Calculated properties

We ran HSE on Ba1 Co1 Mn1 O5 Sr1 (space group Pmmm, #47) and found that its computed band gap is 0.0 eV.
We ran rev-vdW-DF2 on a (110)-oriented surface of Ge1 Mo1 Si1 (space group I4mm, #107) (film 11.5 angstroms in thickness) and found that its electron work function is 4.5 eV.
When As1 Mn1 (space group Pnma, #62) is calculated with GGA-PBEsol, the mean atomic volume is 14 A^3/atom.
When the (001) surface of SrSnP (space group P4/nmm) (8.9 Å film) is calculated with GGA-PBEsol, the electron work function is 4.6 eV.
Experimentally, GeS (Pnma) has an electron affinity of 4.11 eV (photoemission ionisation energy minus band gap). When a two-dimensional crystal of alpha-GeS (layer count 3) is calculated with rVV10, the electron affinity (EA) is 3.6 eV.
We ran GGA-PBE on Pb8 S1 Se6 Te1 (space group P2/m, #10) and found that its computed band gap is 0.3 eV.
When a sheet of GaS (space group R-3m) (1 layer) is calculated with SevenNet-l3i5+D3(BJ) (machine-learned potential), the enthalpy of formation is -0.7 eV per atom.
We ran LDA on an Y atom occupying a Hf lattice site in C2 Hf1 Ta1 (space group R-3m, #166) (substitution level 1/7) and found that its a is 3.182 Å, its cell parameter along the c axis is 15.70 Å, its average nearest-neighbor distance at the 6-coordinate dopant site is 2.348 Å and its ΔV/V (per-atom volumes) is 1.435 %.